PBEsol+U run on tetragonal O6Pb2SnTi (P4mm) finished: mean atomic volume = 13.3 A^3/atom
DFT-r2SCAN run on monoclinic ordered Sn0.3125Ge0.6875 (Pm), biaxially strained by +0.8% in the (001) plane finished: cell parameter a = 7.358 Å, lattice parameter b = 4.247 Å, lattice constant c = 13.79 Å, mass per unit volume = 5.365 g/cc, average nearest-neighbor distance = 2.527 Å, minimum first-shell coordination distance d_min of Ge = 2.447 Å
vdW-DF-cx run on orthorhombic MnS (Cmc21), uniaxial strain ε = -1% along [001] finished: net magnetic moment μ = 0.00 μB/atom
PET-MAD-S 1.6 (machine-learned potential) run on hexagonal HfLa2N2S2 (P-6m2) finished: lowest Γ-point phonon frequency excluding acoustic modes (imaginary reported as negative) = 28.50 cm-1
PBE+U run on Rb3Ni2O4 (Cc) finished: calculated band gap on the k-point mesh, which may exceed the true gap (0 if below 0.1 eV) = 1.33 eV
PET-MAD-S 1.6 (machine-learned potential) run on orthorhombic HfIn (Pnma) finished: mean atomic volume = 21.9 A^3/atom
HSEsol run on Te4VW, two-dimensional crystal finished: net magnetic moment μ = 0.17 μB/atom
PBE0@PBE run on ordered MoS0.5Se1.5, two-dimensional crystal, biaxial in-plane strain ε = -1.5% (remark: doubtful) finished: ionisation energy = 6.11 eV
DFT (LDA) run on ScAlN2 (P-6m2) finished: formation energy per atom = -1.79 eV atom⁻¹
PBE+D3(BJ) run on WReSe4 (Cm), +1.6% biaxial strain in the (100) plane finished: mean atomic volume = 20.1 A^3/atom
r2SCAN+rVV10 run on tetragonal O6SnSr2Ti (I4/m) (remark: doubtful: it includes the strain energy of another functional's geometry) finished: formation energy per atom = -3.07 eV atom⁻¹
PET-MAD-S 1.6 (machine-learned potential) run on monoclinic ReS4W (Pm) (remark: doubtful: it includes the strain energy of another functional's geometry) finished: formation energy per atom = -0.71 eV atom⁻¹
SevenNet-0 (machine-learned potential) run on rhombohedral AlO3Y (R-3) finished: lowest Γ-point phonon frequency excluding acoustic modes (imaginary reported as negative) = 168.0 cm-1
DFT-PBE run on InVCSn (P3m1), at 0.5 GPa finished: ΔV/V = -0.943 %
revPBE run on CoCuAl (Imma), at 12 GPa finished: net magnetic moment μ = 0.28 μB/atom
DFT-PBEsol run on orthorhombic CuF4Ga (Cmmm), in the unit cell of CuInF4 (remark: doubtful) finished: average nearest-neighbor distance = 2.027 Å, mean Ga-site bond distance (CN = 6) = 2.024 Å
PBE+D3(BJ) run on hexagonal IPW (P-6m2), pressure: 4 GPa finished: mean atomic volume = 18.7 A^3/atom
DFT-PBE run on PdRuSi (P-62m) finished: mean density of states in a window of roughly ±0.2 eV centred on EF = 0.963 states/eV per atom, spin polarisation of the electronic states near the Fermi level = -3.47 %, maximum spin magnetic moment on a single atom = 0.077 μ_B
BLYP run on Co (Im-3m) finished: net magnetic moment μ = 1.71 μB/atom; vs experiment: saturation moment per atom 1.41 μB (bcc)
rVV10 run on GeBi4Te7 (P-3m1) finished: cell parameter a = 4.459 Å, lattice constant c = 24.24 Å, mass per unit volume = 7.169 g/cc, average nearest-neighbor distance = 3.122 Å; vs experiment: a = 4.36, c = 23.92 Å (powder XRD), density 7.638 g/cm³ (trigonal, calculated from X-ray cell)
PET-MAD-S 1.6 (machine-learned potential) run on orthorhombic GePbSi4 (Imm2) finished: arithmetic mean of the Voigt and Reuss shear moduli = 39.59 GPa, E_Hill = 99.74 GPa
DFT-r2SCAN run on monoclinic ordered Cd0.5Hg0.5Te (Cm) finished: Debye temperature (elastic) = 146.5 K
PW91 run on theta-Ni2Si (P63/mmc) finished: mean density of states in a window of roughly ±0.2 eV centred on EF = 0.579 states/eV per atom
PBE+D3(BJ) run on monoclinic ordered MoS0.75Se0.5Te0.75 (Pm), biaxially strained by +3% in the (001) plane finished: calculated bandgap energy = 0.35 eV